Computed values

r2SCAN+SOC run on Ti3PtN (titanium platinum nitride) (space group Pm-3m, cubic) finished: average DOS within approximately ±0.2 eV of the Fermi level = 0.600 states/eV per atom
r2SCAN+rVV10 run on MnRu2As (manganese ruthenium arsenide) (space group Fm-3m, cubic) finished: average DOS within approximately ±0.2 eV of the Fermi level = 0.571 states/eV per atom, mean magnitude of the group velocity on the Fermi surface = 3.388 10⁵ m/s, spin polarisation of the electronic states near the Fermi level = 91.74 %, maximum local spin moment = 3.639 Bohr magnetons
r2SCAN+D3(BJ) run on ScZr3 intermetallic (space group Pmm2, orthorhombic) (remark: doubtful: the average over energy may be far from the value at the Fermi level itself, and can even change the other way) finished: average DOS within approximately ±0.2 eV of the Fermi level = 0.818 states/eV per atom, mean magnitude of the group velocity on the Fermi surface = 2.733 10⁵ m/s
SCAN run on SrMgYWO6 (space group Cm, monoclinic) finished: average DOS within approximately ±0.2 eV of the Fermi level = 0.453 states/eV per atom
HSE run on BaIn4Ge2Si (space group P4/mmm, tetragonal), on the lattice of BaMg4Ge2Si finished: average DOS within approximately ±0.2 eV of the Fermi level = 0.567 states/eV per atom
rev-vdW-DF2 run on Cu2Se (space group C2/m), on the lattice of Cu2Te finished: average DOS within approximately ±0.2 eV of the Fermi level = 0.162 states/eV per atom
rSCAN run on Co2FeSi (cobalt iron silicide) (space group Fm-3m, cubic), +2.25% biaxial strain in the (001) plane finished: average DOS within approximately ±0.2 eV of the Fermi level = 0.192 states/eV per atom, mean magnitude of the group velocity on the Fermi surface = 8.288 10⁵ m/s, spin polarisation of the electronic states near the Fermi level = 50.93 %, maximum local spin moment = 3.107 Bohr magnetons [experiment: unstrained Co2FeSi (L2_1 full Heusler, Fm-3m): ordered moment = 2.6 μB (for Fe, 300 K, XMCD at L2)]
GGA-PBEsol run on SrNi2Si (strontium nickel silicide) (space group Pmmn, orthorhombic) finished: average DOS within approximately ±0.2 eV of the Fermi level = 0.417 states/eV per atom, arithmetic mean of the Voigt and Reuss shear moduli = 32.27 GPa, Hill-averaged Young's modulus = 84.92 GPa, Poisson's ratio (Voigt–Reuss–Hill average) = 0.316, longitudinal acoustic velocity (polycrystalline average) = 4.723 km s⁻¹, polycrystalline shear wave velocity = 2.449 km s⁻¹
GGA-PBEsol run on HgSn3Te3Se (space group Amm2, orthorhombic), on the lattice of PbSn3Te3Se finished: average DOS within approximately ±0.2 eV of the Fermi level = 0.245 states/eV per atom
r2SCAN+D3(BJ)-ATM+SOC run on Hf2SnS4TeSe (space group Cm), +3.38% shear strain between [100] and [010] finished: average DOS within approximately ±0.2 eV of the Fermi level = 0.228 states/eV per atom, energy difference ΔE with respect to the unstrained lattice = 1.273 meV per atom, shear stress component = 0.349 GPa
TM run on α-Ti (space group P6_3/mmc, hexagonal), +1.2% biaxial strain in the (10-10) plane finished: average DOS within approximately ±0.2 eV of the Fermi level = 1.070 states/eV per atom, mean magnitude of the group velocity on the Fermi surface = 2.788 10⁵ m/s, energy difference ΔE with respect to the unstrained lattice = 2.315 meV per atom, half-trace of the in-plane stress tensor (compression negative) = 2.372 GPa
LDA+U+SOC run on YAg2Zn2 intermetallic (space group I4/mmm, tetragonal) finished: average DOS within approximately ±0.2 eV of the Fermi level = 0.538 states/eV per atom
r²SCAN run on BaAg2Sn2 intermetallic (space group I4/mmm, tetragonal) finished: average DOS within approximately ±0.2 eV of the Fermi level = 0.358 states/eV per atom
TM run on 1T-VTe2 (space group P-3m1, trigonal), +4.5% shear strain between [1-100] and [11-20] finished: average DOS within approximately ±0.2 eV of the Fermi level = 0.547 states/eV per atom, mean magnitude of the group velocity on the Fermi surface = 2.852 10⁵ m/s, spin polarisation of the electronic states near the Fermi level = 61.07 %, maximum local spin moment = 1.368 Bohr magnetons
r²SCAN run on SrLaSi2 (strontium lanthanum silicide) (space group Cmcm, orthorhombic) finished: average DOS within approximately ±0.2 eV of the Fermi level = 0.557 states/eV per atom
DFT-LDA run on HfSeH2 (space group Pmn2_1, orthorhombic), +1% uniaxial strain along [100] finished: average DOS within approximately ±0.2 eV of the Fermi level = 0.008 states/eV per atom